{"formula": "tetragonal AlGaSb2", "sg": "P-4m2, #115", "case": "under 2 GPa", "xc": "PBEsol", "volume [Å³ per atom]": 28.0}
{"formula": "frohbergite (FeTe2)", "measured": "volume = 21.44 Å³/atom (diffraction)", "xc": "PBEsol", "volume [Å³ per atom]": 20.4}
{"formula": "3C-SiC", "sg": "F-43m", "case": "-2% uniaxial strain along [110]", "measured": "unstrained SiC (F-43m): volume = 10.35 Å³/atom (diffraction)", "xc": "PET-MAD-S 1.6 (machine-learned potential)", "volume [Å³ per atom]": 10.2}
{"formula": "tetragonal MgO2Zn", "sg": "P4/mmm, #123", "xc": "WC", "volume [Å³ per atom]": 9.6}
{"formula": "elpasolite Cl6Cs2NaY", "measured": "volume = 30.97 Å³/atom (diffraction)", "xc": "r2SCAN", "volume [Å³ per atom]": 30.9}
{"formula": "B1 BaTe", "case": "uniaxially strained by +0.75% along [001]", "measured": "unstrained BaTe (Fm-3m): volume = 42.62 Å³/atom (diffraction)", "xc": "r2SCAN", "volume [Å³ per atom]": 44.5}
{"formula": "rhombohedral AlInP2", "sg": "R-3m, #166", "xc": "r2SCAN", "volume [Å³ per atom]": 18.4}
{"formula": "rhombohedral C", "sg": "R-3m, #166", "case": "-3% biaxial strain parallel to (0001)", "measured": "unstrained C (Fd-3m): volume = 5.67 Å³/atom (313 K, diffraction)", "xc": "optB88-vdW", "volume [Å³ per atom]": 8.5}